Within optPBE-vdW, the NbSn₂(101) surface (I4/mcm) (thickness t = 4.3 Å) is found to have an E_vac − EF of 4.44 eV.
Zr₄N₅ (C2/m) was studied in PET-MAD-S 1.6 (machine-learned potential) (remark: without LO-TO splitting), where its highest optical phonon frequency at Γ equals 678 1/cm.
titanium monotelluride (TiTe) (Pnma) was studied in DFT-PBEsol, where its computed electronic band gap equals 0.00 eV.
Mg_Si in Heusler MnFe₂Si (1 out of 8) was studied in PBEsol+DMFT, where its largest paramagnetic-state d-shell local moment at long times equals 2.720 μB and its max. d-shell μ_inst equals 3.056 μB.
Ga substituting for Ge in Ag2GeSiTe4 (Fmm2) (1 in 4) was studied in DFT-HSE06, where its computed HOMO-LUMO energy gap ΔEHL equals 0.000 eV.
Within DFT-PBEsol, BaCuBSe₃ (C2/m) is found to have an enthalpy of formation of -0.71 eV atom⁻¹.
Within BEEF-vdW, Ru_Co in a sheet of cobalt dioxide (CoO₂) (1 out of 12) is found to have a DOS within ~0.4 eV of EF of 0.787 states/eV per atom, a degree of spin polarisation around EF of -48.85 %, a M_tot per cell of 11.18 μB and a maximum spin magnetic moment on a single atom of 1.316 μB.
Within rVV10, CaMgAg₄Au (I4̄m2) (remark: doubtful: it includes the strain energy of another functional's geometry) is found to have an enthalpy of formation of -0.29 eV atom⁻¹.
In_Ru in SrRu₂O₆ (P3̄1m) (16.7% In doping) was studied in MS1 (remark: doubtful: the moment doesn't fit the electron count, so bands are partly filled on this k-mesh), where its computed largest gap near EF equals 0.263 eV and its computed HOMO-LUMO energy gap ΔEHL equals 0.000 eV. Measurements on undoped SrRu2O6 (P-31m) find a band gap of 0.4 eV (single crystal, 10 K, Ru L3 RIXS).
the Mn₂VS₄(001) surface (C2/m) (thickness t = 10.4 Å) was studied in DFT-r2SCAN, where its magnetic moment equals 1.57 μB per atom.
Within DFT-HSE06, the (001) surface of VNbO4 (P2/c) (7.5 Å film) is found to have a maximum spin magnetic moment on a single atom of 1.623 μB.
Within DFT-HSE06, Ga_Ge in Mg₄Ir₂GeSi (P6̄m2) (1 out of 4) is found to have a DOS within ~0.4 eV of EF of 0.252 states/eV per atom.
the PdAu₂Al₆(001) surface (Immm) (thickness t = 6.3 Å) was studied in optB86b-vdW (remark: doubtful), where its DOS within ~0.2 eV of EF equals 0.449 states/eV per atom.
Cu_Sn× in PdCuSn₄ (Fmmm) (24-atom supercell) was studied in DFT-r2SCAN, where its DOS within ~0.4 eV of EF equals 0.396 states/eV per atom.
A 2D sheet of PoSbBr (P3m1) (3L) was studied in TPSS, where its computed electronic band gap equals 0.00 eV.
the GaAlBAs₃(100) surface (Imm2) (thickness t = 5.6 Å) was studied in r²SCAN+D3(BJ), where its γ_surf equals 1.02 J/m^2.
A slab cut parallel to the (101̄1) plane of Pt₂Sn₅ (thickness ≈ 8 Å, Ge substituted for the outermost Sn) was studied in DFT-HSE06, where its E_vac − EF equals 4.38 eV.
Within MVS, Va_Ca× in CaY₂HfP₄ (P2/m) (32-atom supercell) is found to have a DOS within ~0.4 eV of EF of 0.261 states/eV per atom.
Within optB88-vdW, W_V× (site 2 of 2) in TaWV₂S₈ (P3m1) (36-atom supercell) is found to have a DOS within ~0.4 eV of EF of 0.460 states/eV per atom, a degree of spin polarisation around EF of -7.23 %, a M_tot per cell of 2.505 μB and a maximum spin magnetic moment on a single atom of 0.851 μB.
Within DFT-PBEsol, Va_Pd× in Sc₄Pd₂AgIn (R3̄m) (32-atom supercell, referenced to the pure elements) is found to have a defect formation enthalpy ΔHf of 2.57 eV.
the MgLa₃Y₂(110) surface (P4/mmm) (thickness t = 10.3 Å) was studied in TASK, where its E_vac − EF equals 2.43 eV.
As_Si (site 2 of 3) in TiNbNi₂Si₄ (P4mm) (1 out of 16) was studied in DFT-PBEsol, where its DOS within ~0.4 eV of EF equals 0.624 states/eV per atom, its degree of spin polarisation around EF equals -1.01 % and its maximum spin magnetic moment on a single atom equals 0.077 μB.
Va_W× in TaWSi (Pnma) (24-atom supercell) was studied in r²SCAN+SOC, where its DOS within ~0.4 eV of EF equals 0.459 states/eV per atom.
the RbKSe₅(010) surface (Cm) (thickness t = 8.4 Å) was studied in HISS (remark: doubtful: it includes the strain energy of another functional's geometry), where its γ_surf equals 0.17 J/m^2.
Within DFT (LDA), CdI2-type palladium ditelluride is found to have a DOS within ~0.4 eV of EF of 0.467 states/eV per atom.
Ca₃Mg₂Ga₄ (C2/m) was studied in DFT-PBEsol, where its computed electronic band gap equals 0.00 eV.
Sb_W (next to 4 S and 2 Se) in a sheet of WSSe (12.5% Sb doping) was studied in vdW-DF-cx, where its E_vac − EF equals 5.35 eV.
Fe5Co3 (Im-3m) was studied in DFT (LDA), where its enthalpy of formation equals 0.01 eV atom⁻¹.
Within HISS, the Cu₂Ni₃Sn₂(010) surface (Cm) (thickness t = 5.8 Å) is found to have a computed electronic band gap of 0.00 eV.
Within MACE-MPA-0 (machine-learned potential), ordered In₀.₅Al₀.₅Sb (P3m1) is found to have a Voigt–Reuss–Hill shear modulus of 20.38 GPa, a Hill-averaged Young's modulus of 53.00 GPa, a C11 of 71.12 GPa, a C12 of 34.31 GPa, a C13 of 24.66 GPa and a C33 of 89.06 GPa.
Pt₅PbP (P4/mmm) was studied in DFT-HSE06, where its computed electronic band gap equals 0.00 eV.
K₂Mg₃SiP₄ (C2) was studied in DFT-HSE06, where its computed largest gap near EF equals 2.034 eV and its computed HOMO-LUMO energy gap ΔEHL equals 2.034 eV.